Calculated properties

[PBE0@PBE] CdMgS2 [P3m1]: computed minimum direct energy gap = 3.698 eV
[HSEsol] PtS [P42/mmc], at 3 GPa: computed minimum direct energy gap = 1.792 eV [expt.: PtS (tetragonal, B17, P42/mmc) at ambient pressure: optical gap 0.8 eV (polycrystal)]
[HSE06@PBE] HgNa2S2 [I4/mmm]: computed minimum direct energy gap = 2.764 eV
[B3LYP] InAl2PAs2 [I-4m2], +1.5% biaxial strain in the (001) plane, other dimensions held: computed minimum direct energy gap = 2.307 eV
[PBE0@PBE] rocksalt BaSe, +1.5% (001) biaxial strain, out-of-plane dimension fixed: computed minimum direct energy gap = 3.719 eV [expt.: unstrained BaSe (NaCl structure, Fm-3m): smallest direct gap 3.66 eV (2 K, at X)]
[hybrid DFT (HSE06)] B1 CaS, ε_biax = -0.8% in the (111) plane: computed minimum direct energy gap = 4.236 eV [expt.: unstrained CaS (NaCl type, Fm-3m): smallest direct gap 5.34 eV (single crystal, 2 K, direct gap at X point)]
[HSE06@PBE] Mg2SrAs2 [P-3m1]: computed minimum direct energy gap = 2.349 eV
[MS2] altaite (PbTe): computed minimum direct energy gap = 0.727 eV [expt.: smallest direct gap 0.32 eV (rocksalt, 300 K, direct)]
[revPBE] HfSiC2 [P3m1], ε_biax = -1.6% in the (0001) plane: computed minimum direct energy gap = 1.046 eV
[DFT (PBEsol)] Lu2Si2O7 [C2/m]: computed minimum direct energy gap = 4.610 eV [expt.: optical gap 7.15 eV (10 K, exciton peak in synchrotron VUV luminescence excitation)]
[hybrid DFT (HSE06)] Al2BAs3 [I-4m2], ε_biax = -1% in the (110) plane: computed minimum direct energy gap = 1.533 eV
[DFT (PBEsol)] GeS2-II: computed minimum direct energy gap = 2.620 eV